Calculated properties

Compound	Space group	System	Theory	Remark	Highest-frequency Γ mode without LO–TO splitting [cm⁻¹]	measured
Ni2AuAl5	P2	-	SevenNet-l3i5 (machine-learned potential)	without LO-TO splitting	389	-
hexagonal InN	-	(0001)-plane biaxial strain: +0.75%	r2SCAN	without LO-TO splitting	566	InN (F-43m): highest zone-centre phonon 457 cm⁻¹ (film, Raman scattering)
Ga2SbP2As	Pmm2	-	PET-MAD-S 1.6 (machine-learned potential)	without LO-TO splitting	333	-
Zn5CdGeO8	No. 71	-	MACE-MPA-0 (machine-learned potential)	without LO-TO splitting	557	-